First-principles data

DD-r²SCANH with spin-orbit coupling gives monoclinic Cd12Hg5GeSe6S12 [Cm, #8] a computed band gap of 1.15 eV.
an optimally tuned hybrid with spin-orbit coupling predicts that wolframite-type TaGaO4 has a computed band gap of 5.74 eV. Experimentally, it has a band gap of 4.61 eV (powder, diffuse reflectance).